First-principles data

LDA gives MgAuAs [P63/mmc] (remark: doubtful) a mean density of states in a window of roughly ±0.2 eV centred on E_F of 0.178 states/eV per atom.
SevenNet-l3i5 (machine-learned potential) gives Mg2OsGa3 [R-3m] a formation energy of -0.24 eV per atom.
PBEsol gives TiIr [Pm-3m] (at 12 GPa) a reflectivity R(λ = 589 nm) of 43.06 %, an imaginary part of the refractive index at 589 nm of 2.171 and a refractive index at 193 nm of 1.043.
r2SCAN+D3(BJ) predicts that B2ClBr5 [Pm] (at p = 1 GPa) has a calculated VBM–CBM gap of 3.93 eV.
PBEsol predicts that Mn3Ge [Pm-3m] has a mean density of states in a window of roughly ±0.2 eV centred on E_F of 1.125 states/eV per atom, an average band velocity magnitude at E_F of 1.858 10⁵ m/s, a spin polarization near E_F of 62.01 %, a max. atomic spin moment m_s of 1.672 Bohr magnetons, a magnetocrystalline anisotropy energy (positive for an easy axis) of 0.000 meV per atom and a MAE per unit volume (positive for easy-axis anisotropy) of 0.000 MJ/m³. Experiment gives Mn3Ge (D0_22, I4/mmm) a magnetic anisotropy constant of 0.91 MJ/m³ (298 K). Experiment gives Mn3Ge (hexagonal, breathing kagome, P63/mmc) an ordered moment of 2.2 μB (for Mn, 10 K, polarized neutron diffraction).
vdW-DF predicts that LaZr2Ir2 [I4/mmm] (remark: doubtful: it includes the strain energy of another functional's geometry) has a formation energy of -0.84 eV per atom.
r2SCAN+rVV10 gives SnMoS4 [Cm] (at the lattice parameters of SnMoSe4) a mean density of states in a window of roughly ±0.2 eV centred on E_F of 0.298 states/eV per atom.
LAK gives Ba3ZrTi2O9 [Amm2] (biaxial ε_∥ = -0.5%, (001) plane) a calculated VBM–CBM gap of 2.71 eV.
TASK gives C6I2N4Te2 [P21/c] (at p = 6 GPa) a mean density of states in a window of roughly ±0.4 eV centred on E_F of 0.161 states/eV per atom.
Stillinger-Weber (force field) gives CdZn3Se3Te [Imm2] a K_0 of 66 GPa.
PET-OMat-S (machine-learned potential) gives In2Tl2Al3Sb7 [R3m] a K_0 of 39 GPa.
r²SCAN gives SrAg3 [R-3m] a volume per atom of 25.1 Å³/atom.